DFT results

When unstrained VB (Cmcm) is measured, the volume is 9.16 Å³/atom (295 K, diffraction). With GGA-PBEsol, we obtain for CrB-type VB in Cmcm (-1.5% uniaxial strain along [100]) a volume of 8.8 Å³/atom. Calculations on orthorhombic ZnPb₃O₄ (zinc lead oxide) in Amm2, #38 with vdW-DF3-opt2 yield a hole mass (harmonic mean over directions) of 1.830 m_e. Calculations on tetragonal SSiU in P4/nmm, #129 (ε_biax = +2.4% in the (001) plane) with TM yield a magnetic moment of 0.61 μB/atom. Calculations on tetragonal carbon ditelluride in P4₂/mnm, #136 (at a pressure of 2 GPa) with LDA yield a volume of 27.7 Å³/atom. With MS-PBEl, we obtain for tetragonal CaPt₂Al intermetallic in P4/mmm, #123 a volume of 17.1 Å³/atom. Experiment gives SeO2 (P42/mbc) a volume of 14.75 Å³/atom (286 K, diffraction). With rev-vdW-DF2, we obtain for orthorhombic selenium(IV) oxide in P2₁2₁2₁, #19 a volume of 14.5 Å³/atom. Calculations on MgTaPtAu in I-4m2 with LDA (remark: doubtful: it includes the strain energy of another functional's geometry) yield an energy relative to the P4mm order of 10.57 meV/atom. With GGA-PBEsol, we obtain for trigonal CaK₂Se₂ (calcium potassium selenide) in P-3m1, #164 a volume of 30.5 Å³/atom. Calculations on orthorhombic Ti₂Pt₃Ni₃ intermetallic in Pmmm, #47 (uniaxial strain ∥ [010]: +1%) with r²SCAN yield a volume of 13.4 Å³/atom. Calculations on rhombohedral Ti₃NiTe₆ (titanium nickel telluride) in R-3, #148 with PET-OMat-S (machine-learned potential) yield a volume of 24.0 Å³/atom. With LDA, we obtain for cubic MgO₄Ti₂ a density of states within about 0.4 eV of the Fermi level of 0.580 states/eV per atom. Calculations on tetragonal Pt₅AuP (platinum gold phosphide) in P4/mmm, #123 with r²SCAN yield a bulk modulus of 232 GPa.